Relaxed structures from a DFT study of interstitial Cu in LiTaO3 (R3c)

They can include metastable forms and reference structures, such as a clean host or a free molecule. Learned potentials proposed many of the starting structures, and made any amorphous part.

A periodic cell (1 Cu, 16 Li, 48 O and 16 Ta atoms, charge +2, net moment 1 μB), relaxed in DD-RSH-CAM with forces of up to 0.12 eV/Å left:
81
Lattice="5.1374 -8.8982 0 -5.1374 -8.8982 0 -5.1374 -2.9661 -9.201" pbc="T T T"
Ta -5.153 -14.769 -8.549
Ta -7.689 -10.395 -8.541
Ta -5.093 -5.896 -8.541
Ta -2.548 -10.368 -8.414
O -4.138 -16.108 -7.585
O -6.742 -15.03 -7.552
O -1.613 -15.007 -7.588
O -7.055 -8.839 -7.58
O -4.501 -4.375 -7.556
O -4.156 -19.5 -7.531
O -4.512 -13.28 -7.539
O -6.668 -11.652 -7.539
O -1.547 -11.662 -7.473
O -4.178 -10.57 -7.496
O -1.915 -8.83 -7.51
O -4.1 -7.18 -7.547
Li -5.103 -8.853 -6.963
Li -5.125 -17.792 -6.912
Li -7.694 -13.337 -6.915
Li -2.552 -13.323 -6.931
Ta -2.582 -16.284 -6.417
Ta -5.128 -11.859 -6.224
Ta 0.059 -11.852 -6.208
Ta -2.539 -7.389 -6.217
O -3.479 -12.09 -5.253
O -3.591 -8.655 -5.251
O -3.147 -5.845 -5.252
O -3.532 -17.506 -5.232
O -3.122 -14.806 -5.229
O -0.905 -13.224 -5.207
O -6.118 -13.135 -5.227
O -5.745 -10.315 -5.232
O -0.553 -10.322 -5.237
O -6.13 -7.572 -5.228
O -0.931 -7.615 -5.228
O -3.468 -3.171 -5.235
Li -2.587 -19.243 -4.659
Li -5.118 -14.816 -4.658
Li -2.526 -10.347 -4.659
Cu 0.019 -14.839 -4.521
Li -2.579 -16.276 -3.896
Ta -2.602 -13.304 -3.916
Ta -5.138 -8.927 -3.948
Ta 0.015 -8.876 -3.92
Ta -2.505 -4.399 -3.891
O -4.551 -7.261 -3.074
O 0.95 -13.563 -2.974
O -1.939 -11.792 -2.963
O 0.734 -7.35 -2.952
O -1.645 -17.895 -2.948
O -1.625 -14.681 -2.921
O -4.183 -13.542 -2.941
O -4.123 -10.137 -2.931
O 1.046 -10.149 -2.947
O -1.599 -9.09 -2.947
O -1.527 -5.713 -2.93
O -1.921 -2.879 -2.935
Li 0.035 -11.835 -2.377
Li -2.567 -7.369 -2.38
Li -5.128 -11.841 -2.278
Li 2.598 -7.385 -1.837
Ta -0.002 -14.808 -1.575
Ta -2.543 -10.354 -1.635
Ta 2.582 -10.338 -1.607
Ta 0.033 -5.925 -1.603
O -0.608 -13.271 -0.668
O -3.554 -11.639 -0.659
O 1.57 -11.629 -0.659
O -3.163 -8.828 -0.657
O -0.988 -7.21 -0.651
O -3.51 -6.15 -0.658
O -0.565 -4.388 -0.657
O -0.916 -1.681 -0.667
O -0.987 -16.101 -0.6
O -0.924 -10.568 -0.648
O 2.001 -8.817 -0.601
O 1.645 -6.162 -0.6
Li -2.536 -4.417 -0.215
Li -2.565 -13.332 -0.029
Li -5.117 -8.89 -0.026
Li 0.037 -8.855 -0.048

A periodic cell (1 Cu, 16 Li, 48 O and 16 Ta atoms, charge +1), relaxed in DD-RSH-CAM with forces of up to 0.13 eV/Å left:
81
Lattice="5.1374 -8.8982 0 -5.1374 -8.8982 0 -5.1374 -2.9661 -9.201" pbc="T T T"
Ta -5.153 -14.774 -8.553
Ta -7.69 -10.391 -8.548
Ta -5.094 -5.894 -8.549
Ta -2.554 -10.36 -8.427
O -4.138 -16.115 -7.578
O -6.746 -15.035 -7.556
O -1.609 -15.008 -7.574
O -7.047 -8.842 -7.584
O -4.159 -19.482 -7.54
O -4.517 -13.287 -7.545
O -6.671 -11.647 -7.541
O -1.542 -11.645 -7.498
O -4.178 -10.575 -7.499
O -1.922 -8.824 -7.506
O -4.114 -7.173 -7.529
O -4.508 -4.376 -7.542
Li -5.129 -17.788 -6.931
Li -7.671 -13.333 -6.895
Li -2.563 -13.294 -6.904
Li -5.118 -8.885 -6.903
Ta -2.583 -16.302 -6.415
Ta -5.136 -11.852 -6.189
Ta 0.051 -11.823 -6.211
Ta -2.53 -7.39 -6.215
O -3.087 -5.83 -5.263
O -3.542 -17.515 -5.229
O -3.102 -14.824 -5.22
O -6.127 -13.132 -5.22
O -1.011 -13.07 -5.233
O -3.499 -12.103 -5.234
O -5.727 -10.333 -5.213
O -0.564 -10.286 -5.25
O -3.58 -8.653 -5.234
O -6.157 -7.689 -5.234
O -0.927 -7.602 -5.22
O -3.486 -3.162 -5.221
Cu -5.112 -5.943 -5.141
Li -2.55 -10.37 -4.655
Li -5.117 -14.789 -4.635
Li -7.683 -10.347 -4.641
Li -2.554 -16.294 -3.895
Ta -2.553 -13.333 -3.908
Ta -5.108 -8.864 -3.908
Ta 0.013 -8.875 -3.918
Ta -2.557 -4.413 -3.878
O 0.733 -7.348 -2.954
O -1.647 -17.902 -2.946
O -1.63 -14.7 -2.893
O -4.176 -13.552 -2.946
O 0.985 -13.532 -2.88
O -1.93 -11.807 -2.944
O -4.118 -10.173 -2.938
O 1.036 -10.148 -2.94
O -1.6 -9.093 -2.941
O -4.498 -7.381 -2.89
O -1.53 -5.712 -2.929
O -1.927 -2.877 -2.938
Li -5.129 -11.849 -2.356
Li 0.031 -11.836 -2.317
Li -2.548 -7.377 -2.313
Li 2.604 -7.356 -1.831
Ta 0.009 -14.814 -1.623
Ta -2.555 -10.363 -1.643
Ta 2.586 -10.337 -1.615
Ta 0.032 -5.912 -1.615
O -0.599 -13.272 -0.662
O 1.576 -11.622 -0.653
O -0.928 -10.576 -0.651
O -0.992 -7.209 -0.667
O -0.575 -4.381 -0.658
O -0.917 -1.672 -0.657
O -1.005 -16.077 -0.591
O -3.552 -11.648 -0.645
O -3.159 -8.842 -0.648
O 1.997 -8.815 -0.607
O -3.509 -6.151 -0.638
O 1.634 -6.148 -0.599
Li -2.554 -4.426 -0.233
Li 0.006 -17.756 -0.036
Li -2.538 -13.334 -0.032
Li 0.032 -8.861 -0.001

A periodic cell (1 Cu, 16 Li, 48 O and 16 Ta atoms, net moment 1 μB), relaxed in DD-RSH-CAM with forces of up to 0.20 eV/Å left:
81
Lattice="5.1374 -8.8982 0 -5.1374 -8.8982 0 -5.1374 -2.9661 -9.201" pbc="T T T"
Li -5.101 -11.838 -9.187
Ta -5.149 -14.791 -8.595
Ta -7.691 -10.386 -8.552
Ta -5.093 -5.894 -8.545
Ta -2.539 -10.363 -8.444
O -4.131 -16.123 -7.581
O -6.745 -15.026 -7.564
O -1.61 -15.01 -7.569
O -4.521 -13.295 -7.551
O -6.677 -11.656 -7.554
O -7.041 -8.847 -7.573
O -4.162 -19.478 -7.54
O -1.533 -11.652 -7.5
O -4.18 -10.573 -7.5
O -1.936 -8.829 -7.487
O -4.116 -7.172 -7.531
O -4.507 -4.374 -7.541
Li -5.14 -17.783 -6.941
Li -7.659 -13.347 -6.895
Li -2.578 -13.294 -6.917
Li -5.103 -8.893 -6.9
Ta -2.589 -16.304 -6.413
Ta -5.129 -11.861 -6.219
Ta 0.05 -11.826 -6.211
Ta -2.51 -7.381 -6.225
O -0.57 -10.282 -5.257
O -3.096 -5.817 -5.255
O -3.54 -17.527 -5.227
O -3.103 -14.827 -5.216
O -6.13 -13.141 -5.214
O -1.011 -13.073 -5.234
O -3.495 -12.108 -5.239
O -5.734 -10.352 -5.242
O -3.551 -8.614 -5.214
O -6.161 -7.693 -5.231
O -0.9 -7.595 -5.229
O -3.484 -3.153 -5.224
Cu -5.112 -5.956 -5.097
Li -5.118 -14.784 -4.651
Li -2.563 -10.363 -4.659
Li -7.664 -10.348 -4.631
Li -2.543 -16.299 -3.885
Ta -2.556 -13.328 -3.908
Ta -5.111 -8.895 -3.942
Ta 0.013 -8.876 -3.918
Ta -2.542 -4.415 -3.897
O 0.731 -7.346 -2.954
O -1.713 -17.897 -2.914
O -1.634 -14.69 -2.901
O -4.184 -13.546 -2.949
O 0.986 -13.529 -2.887
O -1.922 -11.81 -2.94
O -4.093 -10.194 -2.946
O 1.01 -10.16 -2.941
O -1.605 -9.083 -2.944
O -1.532 -5.717 -2.923
O -1.929 -2.872 -2.939
O -4.547 -7.392 -2.797
Li -5.132 -11.836 -2.361
Li 0.045 -11.849 -2.301
Li -2.583 -7.381 -2.333
Li 2.624 -7.38 -1.828
Ta 0.039 -14.835 -1.66
Ta -2.564 -10.361 -1.65
Ta 2.603 -10.301 -1.643
Ta 0.033 -5.914 -1.615
O -0.608 -13.259 -0.653
O 1.57 -11.618 -0.659
O -0.929 -10.563 -0.661
O -0.984 -7.21 -0.658
O -0.579 -4.38 -0.657
O -0.914 -1.669 -0.655
O -1.022 -16.056 -0.559
O -3.553 -11.647 -0.64
O -3.162 -8.837 -0.649
O 1.975 -8.813 -0.589
O -3.491 -6.137 -0.627
O 1.633 -6.142 -0.604
Li -2.564 -4.402 -0.251
Li 0 -17.743 -0.056
Li -2.517 -13.334 -0.026

A periodic cell (16 Li, 48 O and 16 Ta atoms), relaxed in DD-RSH-CAM with forces of up to 0.13 eV/Å left:
80
Lattice="5.1374 -8.8982 0 -5.1374 -8.8982 0 -5.1374 -2.9661 -9.201" pbc="T T T"
Li -5.135 -11.865 -9.2
Li -7.701 -7.425 -9.193
Li -2.557 -7.415 -9.187
Ta -5.137 -14.832 -8.478
Ta -7.716 -10.382 -8.478
Ta -2.569 -10.383 -8.479
Ta -5.137 -5.931 -8.476
O -4.195 -19.499 -7.518
O -4.128 -16.118 -7.508
O -6.761 -15.061 -7.517
O -1.624 -15.057 -7.512
O -4.525 -13.302 -7.518
O -6.697 -11.666 -7.514
O -1.555 -11.665 -7.507
O -4.194 -10.609 -7.52
O -7.094 -8.852 -7.521
O -1.957 -8.851 -7.521
O -4.127 -7.218 -7.505
O -4.519 -4.404 -7.513
Li -2.575 -13.35 -6.886
Li -7.7 -13.348 -6.899
Li -5.146 -8.904 -6.897
Li 0.003 -8.897 -6.878
Ta -2.566 -16.318 -6.178
Ta -5.133 -11.865 -6.186
Ta 0.001 -11.867 -6.178
Ta -2.566 -7.421 -6.179
O -3.578 -17.604 -5.208
O -3.178 -14.783 -5.219
O -6.149 -13.15 -5.216
O -1.007 -13.156 -5.215
O -3.511 -12.092 -5.215
O -5.74 -10.333 -5.226
O -0.6 -10.335 -5.214
O -3.575 -8.705 -5.207
O -6.078 -7.641 -5.211
O -0.939 -7.645 -5.213
O -3.168 -5.884 -5.219
O -3.511 -3.189 -5.211
Li -5.131 -14.828 -4.613
Li 0 -14.834 -4.579
Li -7.692 -10.38 -4.592
Li -2.566 -10.392 -4.581
Ta -2.574 -13.352 -3.881
Ta -5.141 -8.901 -3.88
Ta 0.002 -8.898 -3.874
Ta -2.568 -4.447 -3.883
O -1.622 -18.03 -2.915
O -1.555 -14.63 -2.909
O -4.195 -13.572 -2.916
O 0.944 -13.575 -2.918
O -1.961 -11.815 -2.917
O -4.125 -10.185 -2.908
O 1.011 -10.184 -2.901
O -1.623 -9.128 -2.91
O -4.527 -7.367 -2.921
O 0.611 -7.369 -2.913
O -1.554 -5.728 -2.908
O -1.957 -2.916 -2.916
Li -0.009 -11.873 -2.291
Li -2.563 -7.418 -2.265
Li 0.001 -2.964 -2.275
Li 2.576 -7.427 -2.231
Ta 0.003 -14.829 -1.585
Ta -2.566 -10.384 -1.582
Ta 2.571 -10.387 -1.577
Ta 0 -5.937 -1.577
O -1.014 -16.116 -0.618
O -0.599 -13.292 -0.623
O -3.577 -11.669 -0.61
O 1.565 -11.671 -0.603
O -0.946 -10.608 -0.61
O -3.179 -8.851 -0.618
O 1.972 -8.845 -0.626
O -1.016 -7.224 -0.62
O -3.511 -6.159 -0.616
O 1.625 -6.161 -0.612
O -0.602 -4.403 -0.615
O -0.94 -1.711 -0.61
Li -5.135 -8.89 -0.022

A periodic cell (1 Cu, 16 Li, 48 O and 16 Ta atoms, charge +5), relaxed in HSE06 with forces of up to 0.18 eV/Å left:
81
Lattice="5.1374 -8.8982 0 -5.1374 -8.8982 0 -5.1374 -2.9661 -9.201" pbc="T T T"
Ta -7.632 -10.381 -8.589
Ta -5.184 -14.779 -8.524
Ta -5.073 -5.875 -8.54
Ta -2.566 -10.391 -8.382
O -1.606 -14.957 -7.594
O -7.003 -8.808 -7.601
O -4.09 -7.184 -7.556
O -4.482 -4.317 -7.596
O -4.164 -19.377 -7.549
O -4.13 -16.085 -7.529
O -6.782 -14.988 -7.491
O -4.543 -13.277 -7.515
O -6.712 -11.647 -7.512
O -4.22 -10.573 -7.471
O -1.925 -8.835 -7.493
O -1.591 -11.695 -7.386
Li -5.078 -8.83 -7.179
Li -2.623 -13.349 -7.081
Li -7.728 -13.295 -6.962
Li -5.135 -17.694 -6.887
Ta -2.535 -16.281 -6.435
Ta 0.145 -11.704 -6.36
Ta -5.163 -11.869 -6.238
Ta -2.524 -7.359 -6.248
O -3.03 -14.717 -5.255
O -3.529 -8.765 -5.273
O -3.457 -17.459 -5.2
O -0.819 -13.268 -5.158
O -6.17 -13.187 -5.238
O -3.508 -12.055 -5.223
O -5.847 -10.335 -5.184
O -0.496 -10.289 -5.23
O -0.917 -7.589 -5.236
O -6.024 -7.512 -5.201
O -3.323 -5.951 -5.154
O -3.509 -3.218 -5.246
Li -5.11 -14.834 -4.692
Li -2.399 -10.385 -4.672
Li 2.466 -10.415 -4.695
Cu 0.019 -14.885 -4.307
Ta -4.993 -8.984 -4.099
Li -2.534 -16.197 -3.89
Ta -2.683 -13.256 -3.915
Ta 0.036 -8.825 -3.914
Ta -2.49 -4.431 -3.902
O -1.536 -14.696 -3.009
O 0.861 -13.625 -3.007
O -1.886 -11.779 -2.994
O 1.136 -10.107 -2.961
O -4.569 -7.342 -2.999
O 0.765 -7.294 -2.962
O -1.674 -17.81 -2.889
O -4.197 -13.507 -2.898
O -4.118 -10.149 -2.926
O -1.563 -9.084 -2.936
O -1.539 -5.738 -2.914
O -1.977 -2.912 -2.919
Li 0.019 -11.816 -2.467
Li -2.513 -7.4 -2.335
Li -0.029 -2.908 -2.25
Li 2.486 -7.425 -1.807
Ta -2.523 -10.363 -1.629
Ta 0.03 -5.907 -1.591
Ta -0.034 -14.815 -1.481
Ta 2.527 -10.412 -1.53
O -3.533 -11.645 -0.657
O -3.155 -8.809 -0.672
O -0.985 -7.242 -0.66
O -0.899 -1.678 -0.711
O -1.02 -16.168 -0.602
O -0.685 -13.304 -0.59
O 1.546 -11.717 -0.621
O -0.896 -10.573 -0.641
O 1.632 -6.183 -0.571
O -3.502 -6.112 -0.649
O -0.572 -4.379 -0.642
O 1.969 -8.873 -0.535
Li -5.095 -8.929 -0.237
Li -2.505 -4.435 -0.187
Li 0.035 -8.883 -0.095
Li 2.504 -4.462 -0.022

A periodic cell (1 Cu, 16 Li, 48 O and 16 Ta atoms, charge +4, net moment 3 μB), relaxed in HSE06 with forces of up to 0.26 eV/Å left:
81
Lattice="5.1374 -8.8982 0 -5.1374 -8.8982 0 -5.1374 -2.9661 -9.201" pbc="T T T"
Li -7.663 -16.267 -9.183
Li -5.116 -11.892 -9.18
Ta -5.159 -6.048 -8.555
Ta -7.649 -10.352 -8.538
Ta -2.61 -10.334 -8.507
Ta -5.137 -14.82 -8.362
O -4.221 -19.452 -7.554
O -4.331 -4.486 -7.601
O -4.113 -16.127 -7.452
O -1.584 -15.021 -7.478
O -1.599 -11.744 -7.529
O -6.717 -11.645 -7.506
O -4.214 -10.593 -7.509
O -1.935 -8.896 -7.464
O -7.081 -8.829 -7.515
O -4.119 -7.259 -7.516
O -6.768 -15.076 -7.446
O -4.53 -13.286 -7.438
Li -5.142 -17.731 -6.973
Li -7.545 -13.395 -6.965
Li -2.65 -13.388 -6.949
Li -5.136 -8.896 -6.851
Ta 0.066 -12.001 -6.65
Ta -2.532 -16.348 -6.187
Ta -5.139 -11.778 -6.176
Ta -2.623 -7.432 -6.159
O -3.588 -17.617 -5.176
O -3.143 -14.737 -5.235
O -6.219 -13.119 -5.233
O -0.909 -13.054 -5.178
O -3.538 -12.049 -5.16
O -0.47 -10.411 -5.195
O -5.783 -10.289 -5.201
O -3.598 -8.729 -5.187
O -0.934 -7.666 -5.179
O -6.064 -7.614 -5.189
O -3.2 -5.892 -5.178
O -3.632 -3.102 -5.177
Li -5.142 -14.778 -4.839
Li -2.555 -19.254 -4.593
Li -5.128 -5.948 -4.605
Li -2.824 -10.359 -4.438
Ta -2.641 -13.391 -3.899
Cu 0.007 -11.853 -3.928
Ta -5.168 -8.862 -3.856
Ta -2.487 -4.473 -3.884
Ta 0.009 -8.729 -3.821
O 0.849 -13.367 -2.964
O -1.764 -11.795 -2.984
O -1.653 -18.02 -2.882
O -1.571 -14.608 -2.902
O -4.213 -13.525 -2.885
O 0.89 -10.323 -2.946
O -4.104 -10.168 -2.905
O -1.611 -9.111 -2.922
O -4.537 -7.32 -2.9
O 0.718 -7.33 -2.853
O -1.567 -5.762 -2.893
O -1.958 -2.918 -2.911
Li -5.126 -11.792 -2.353
Li -2.493 -16.322 -2.259
Li -2.629 -7.416 -2.307
Li 0.002 -11.83 -1.708
Ta -0.033 -14.79 -1.561
Ta 0.016 -5.917 -1.568
Ta -2.547 -10.376 -1.549
Ta 2.571 -10.406 -1.549
O -3.573 -11.714 -0.678
O -1.028 -16.098 -0.626
O -0.608 -13.272 -0.56
Li -5.135 -8.878 -0.616
O -3.171 -8.839 -0.641
O 1.941 -8.844 -0.633
O -0.988 -7.231 -0.615
O -3.503 -6.128 -0.647
O 1.624 -6.107 -0.566
O -0.68 -4.415 -0.608
O -0.938 -1.71 -0.61
O 1.543 -11.662 -0.548
O -0.946 -10.605 -0.542
Li 2.487 -13.345 -0.002

A periodic cell (1 Cu, 16 Li, 48 O and 16 Ta atoms, charge +5), relaxed in DD-RSH-CAM with forces of up to 0.12 eV/Å left:
81
Lattice="5.1374 -8.8982 0 -5.1374 -8.8982 0 -5.1374 -2.9661 -9.201" pbc="T T T"
Ta -5.215 -14.745 -8.539
Ta -7.649 -10.351 -8.531
Ta -5.086 -5.896 -8.545
Ta -2.554 -10.411 -8.391
O -4.167 -16.102 -7.554
O -1.629 -15.018 -7.626
O -4.087 -7.189 -7.57
O -4.505 -4.352 -7.587
O -4.136 -19.491 -7.508
O -6.771 -15.008 -7.484
O -4.52 -13.28 -7.522
O -6.671 -11.654 -7.534
O -4.201 -10.578 -7.485
O -7.026 -8.826 -7.517
O -1.95 -8.847 -7.463
O -1.553 -11.679 -7.422
Li -7.734 -13.308 -7.067
Li -2.547 -13.349 -7.085
Li -5.082 -8.832 -7.098
Li -0.01 -8.902 -6.872
Ta -2.646 -16.227 -6.452
Ta -5.15 -11.857 -6.297
Ta 0.128 -11.826 -6.242
Ta -2.576 -7.452 -6.228
O -3.112 -14.759 -5.255
O -3.481 -12.043 -5.263
O -3.629 -8.688 -5.254
O -3.43 -3.205 -5.259
O -3.488 -17.462 -5.207
O -6.123 -13.193 -5.25
O -5.801 -10.327 -5.226
O -0.508 -10.322 -5.239
O -0.977 -7.609 -5.21
O -0.808 -13.32 -5.127
O -6.013 -7.377 -5.1
O -3.427 -5.911 -5.124
Li -5.079 -14.874 -4.688
Li -2.477 -10.281 -4.654
Li 2.482 -10.34 -4.664
Cu 0.016 -14.811 -4.248
Ta -2.626 -13.193 -4.01
Ta -5.192 -9.006 -3.994
Ta -2.41 -4.421 -3.962
Li -2.598 -16.257 -3.905
Ta 0.027 -8.873 -3.912
O -1.416 -14.7 -3.085
O 0.846 -13.651 -3.06
O -4.531 -7.194 -3.068
O -1.941 -11.758 -2.976
O 0.759 -7.352 -2.952
O -1.652 -17.903 -2.938
O -4.076 -13.586 -2.922
O 1.052 -10.152 -2.948
O -4.132 -10.085 -2.913
O -1.585 -9.089 -2.944
O -1.493 -5.722 -2.943
O -1.989 -2.947 -2.912
Li -0.021 -11.769 -2.435
Li -2.459 -7.374 -2.411
Li 0.017 -2.953 -2.207
Li 2.552 -7.535 -1.82
Ta 2.555 -10.375 -1.589
Ta -2.558 -10.318 -1.627
Ta 0.078 -5.934 -1.599
Ta 0.006 -14.809 -1.419
O 1.521 -11.653 -0.651
O -3.563 -11.61 -0.665
O -3.149 -8.771 -0.662
O -0.518 -4.384 -0.681
O -0.93 -1.715 -0.684
O -0.979 -16.136 -0.576
O -0.674 -13.282 -0.626
O -0.941 -10.563 -0.62
O 2 -8.853 -0.555
O -0.979 -7.192 -0.631
O 1.687 -6.205 -0.604
O -3.481 -6.071 -0.607
Li 0.03 -8.858 -0.16
Li -2.466 -4.347 -0.233
Li -5.088 -8.955 -0.066
Li 2.491 -4.434 -0.049

A periodic cell (1 Cu, 16 Li, 48 O and 16 Ta atoms, charge +5), relaxed in DD-RSH-CAM with forces of up to 0.16 eV/Å left:
81
Lattice="5.1374 -8.8982 0 -5.1374 -8.8982 0 -5.1374 -2.9661 -9.201" pbc="T T T"
Li -2.673 -7.385 -9.194
Ta -5.187 -14.756 -8.517
Ta -7.681 -10.379 -8.533
Ta -5.101 -5.886 -8.533
Ta -2.556 -10.388 -8.373
O -4.147 -16.088 -7.555
O -1.62 -15.009 -7.595
O -6.67 -11.671 -7.557
O -7.042 -8.831 -7.567
O -4.077 -7.169 -7.563
O -4.515 -4.342 -7.583
O -4.141 -19.494 -7.51
O -6.748 -14.995 -7.477
O -4.47 -13.268 -7.549
O -4.217 -10.536 -7.474
O -1.959 -8.843 -7.459
O -1.571 -11.671 -7.406
Li -5.1 -8.788 -7.166
Li -2.514 -13.357 -7.075
Li -7.749 -13.316 -7.133
Li -0.022 -8.89 -6.863
Ta -2.599 -16.267 -6.425
Ta -5.099 -11.868 -6.345
Ta 0.079 -11.835 -6.22
Ta -2.568 -7.391 -6.188
O -6.04 -13.216 -5.271
O -3.504 -17.481 -5.213
O -3.076 -14.785 -5.22
O -0.83 -13.262 -5.152
O -3.478 -12.055 -5.247
O -5.855 -10.398 -5.247
O -0.516 -10.31 -5.239
O -3.625 -8.663 -5.206
O -0.954 -7.605 -5.213
O -6.046 -7.483 -5.182
O -3.339 -5.898 -5.164
O -3.451 -3.212 -5.223
Li -5.02 -14.895 -4.698
Li 2.438 -10.356 -4.666
Li -2.48 -10.283 -4.637
Cu -0.017 -14.833 -4.422
Ta -5.21 -9.104 -4.067
Ta -2.616 -13.224 -3.988
Ta -2.313 -4.363 -4.031
Li -2.563 -16.265 -3.891
Ta 0.025 -8.86 -3.919
O -1.402 -14.706 -3.032
O 0.969 -13.655 -2.979
O -1.911 -11.788 -2.953
O -4.127 -10.146 -2.957
O -4.639 -7.262 -3.038
O 0.737 -7.333 -2.955
O -1.915 -2.894 -2.959
O -1.626 -17.872 -2.939
O -4.109 -13.569 -2.927
O 1.066 -10.131 -2.948
O -1.58 -9.099 -2.935
O -1.555 -5.699 -2.922
Li -0.057 -11.56 -2.244
Li -2.273 -7.403 -2.216
Li 0.017 -2.953 -2.193
Li 2.51 -7.515 -1.821
Ta 2.576 -10.358 -1.597
Ta -2.58 -10.347 -1.64
Ta 0.072 -5.902 -1.602
Ta -0.11 -14.794 -1.387
O -3.573 -11.623 -0.661
O 1.524 -11.648 -0.681
O -3.15 -8.799 -0.666
O -1.003 -7.186 -0.67
O -3.54 -6.118 -0.675
O -0.542 -4.374 -0.667
O -0.923 -1.699 -0.675
O -0.715 -13.272 -0.578
O -0.937 -10.589 -0.647
O 1.996 -8.85 -0.565
O 1.66 -6.187 -0.591
O -1.01 -16.15 -0.538
Li 0.01 -8.862 -0.253
Li -2.509 -4.38 -0.276
Li -5.086 -8.954 -0.061

A periodic cell (1 Cu, 16 Li, 48 O and 16 Ta atoms, charge +4, net moment 1 μB), relaxed in DD-RSH-CAM with forces of up to 0.16 eV/Å left:
81
Lattice="5.1374 -8.8982 0 -5.1374 -8.8982 0 -5.1374 -2.9661 -9.201" pbc="T T T"
Li -7.661 -16.263 -9.194
Li -5.114 -11.898 -9.19
Ta -5.159 -6.05 -8.555
Ta -7.649 -10.353 -8.537
Ta -2.605 -10.343 -8.505
Ta -5.133 -14.822 -8.353
O -4.204 -19.477 -7.552
O -4.344 -4.491 -7.598
O -1.574 -15.035 -7.483
O -1.591 -11.734 -7.522
O -6.706 -11.631 -7.506
O -4.201 -10.608 -7.505
O -1.951 -8.901 -7.462
O -7.1 -8.83 -7.51
O -4.109 -7.244 -7.515
O -4.109 -16.114 -7.443
O -6.756 -15.087 -7.441
O -4.544 -13.292 -7.43
Li -5.142 -17.727 -6.976
Li -7.54 -13.396 -6.985
Li -2.649 -13.39 -6.954
Li -5.136 -8.896 -6.856
Ta 0.068 -12.007 -6.651
Ta -2.532 -16.348 -6.18
Ta -5.138 -11.781 -6.174
Ta -2.621 -7.43 -6.16
O -3.588 -17.589 -5.166
O -3.13 -14.734 -5.227
O -6.233 -13.1 -5.231
O -0.905 -13.031 -5.159
O -0.481 -10.412 -5.198
O -5.766 -10.29 -5.2
O -3.6 -8.712 -5.181
O -0.944 -7.676 -5.17
O -6.07 -7.625 -5.188
O -3.186 -5.892 -5.177
O -3.679 -3.093 -5.151
O -3.553 -12.059 -5.147
Li -5.137 -14.775 -4.847
Li -2.553 -19.245 -4.604
Li -5.131 -5.949 -4.617
Li -2.824 -10.356 -4.439
Ta -2.632 -13.388 -3.901
Cu 0.008 -11.874 -3.919
Ta -5.168 -8.862 -3.861
Ta -2.494 -4.469 -3.888
Ta 0.008 -8.731 -3.828
O 0.838 -13.352 -2.972
O -1.741 -11.798 -2.997
O 0.869 -10.348 -2.969
O -1.645 -18.034 -2.883
O -1.572 -14.593 -2.896
O -4.196 -13.536 -2.878
O -4.099 -10.153 -2.905
O -1.6 -9.12 -2.923
O -4.557 -7.326 -2.894
O -1.571 -5.738 -2.888
O -1.973 -2.92 -2.912
O 0.696 -7.337 -2.844
Li -5.122 -11.79 -2.362
Li -2.492 -16.324 -2.274
Li -2.632 -7.413 -2.313
Li 0.003 -11.833 -1.687
Ta -0.036 -14.786 -1.569
Ta -2.538 -10.377 -1.561
Ta 2.574 -10.41 -1.559
Ta 0.02 -5.918 -1.571
O -3.575 -11.697 -0.679
O -1.033 -16.082 -0.626
O -0.591 -13.272 -0.554
Li -5.128 -8.877 -0.634
O -3.147 -8.844 -0.646
O 1.958 -8.85 -0.634
O -0.995 -7.211 -0.604
O -3.519 -6.143 -0.644
O 1.612 -6.121 -0.563
O -0.662 -4.414 -0.606
O -0.946 -1.72 -0.616
O 1.538 -11.648 -0.544
O -0.954 -10.621 -0.537
Li 2.483 -13.347 -0.007

A periodic cell (1 Cu, 16 Li, 48 O and 16 Ta atoms, charge +5), relaxed in r2SCAN with forces of up to 0.18 eV/Å left:
81
Lattice="5.1374 -8.8982 0 -5.1374 -8.8982 0 -5.1374 -2.9661 -9.201" pbc="T T T"
Ta -5.2 -14.755 -8.546
Ta -7.668 -10.362 -8.535
Ta -5.085 -5.889 -8.541
Ta -2.551 -10.4 -8.39
O -4.17 -16.13 -7.574
O -1.64 -14.982 -7.622
O -4.094 -7.217 -7.57
O -4.475 -4.35 -7.578
O -4.159 -19.455 -7.504
O -6.782 -14.992 -7.499
O -4.492 -13.276 -7.531
O -6.691 -11.684 -7.536
O -4.22 -10.546 -7.487
O -7.001 -8.825 -7.543
O -1.904 -8.834 -7.485
O -1.576 -11.702 -7.413
Li -2.568 -13.348 -7.094
Li -5.089 -8.829 -7.09
Li -7.724 -13.316 -7.009
Li -0.004 -8.86 -6.857
Ta -2.627 -16.238 -6.448
Ta -5.158 -11.859 -6.292
Ta 0.114 -11.82 -6.241
Ta -2.57 -7.439 -6.231
O -3.147 -14.754 -5.257
O -6.121 -13.222 -5.263
O -3.476 -12.011 -5.261
O -3.491 -17.497 -5.227
O -0.827 -13.304 -5.152
O -5.833 -10.327 -5.234
O -0.552 -10.321 -5.228
O -3.61 -8.708 -5.246
O -0.939 -7.593 -5.226
O -3.399 -5.898 -5.171
O -3.428 -3.183 -5.242
O -6.039 -7.405 -5.15
Li -5.096 -14.873 -4.678
Li 2.492 -10.354 -4.625
Li -2.483 -10.297 -4.637
Cu 0.011 -14.815 -4.28
Ta -2.632 -13.203 -4.007
Ta -5.18 -9.01 -3.986
Li -2.575 -16.271 -3.896
Ta 0.021 -8.869 -3.912
Ta -2.421 -4.416 -3.946
O -1.474 -14.716 -3.065
O 0.853 -13.621 -3.056
O -4.525 -7.231 -3.056
O -1.913 -11.755 -2.975
O 1.054 -10.178 -2.957
O -1.662 -17.873 -2.931
O -4.108 -13.546 -2.911
O -4.15 -10.14 -2.916
O -1.609 -9.065 -2.947
O 0.779 -7.345 -2.95
O -1.501 -5.745 -2.943
O -1.925 -2.925 -2.928
Li 0.002 -11.788 -2.445
Li -2.432 -7.385 -2.298
Li 0.021 -2.948 -2.207
Li 2.586 -7.489 -1.823
Ta 2.562 -10.363 -1.596
Ta -2.545 -10.336 -1.626
Ta 0.073 -5.928 -1.595
Ta 0 -14.812 -1.439
O 1.537 -11.683 -0.666
O -3.539 -11.642 -0.659
O -3.188 -8.773 -0.674
O -0.996 -7.221 -0.658
O -0.552 -4.382 -0.668
O -0.903 -1.687 -0.688
O -0.961 -16.17 -0.582
O -0.701 -13.277 -0.638
O -0.911 -10.535 -0.633
O 1.977 -8.851 -0.553
O 1.694 -6.178 -0.594
O -3.47 -6.052 -0.619
Li -2.479 -4.363 -0.211
Li -5.093 -8.949 -0.12
Li 0.034 -8.858 -0.137
Li 2.504 -4.44 -0.002
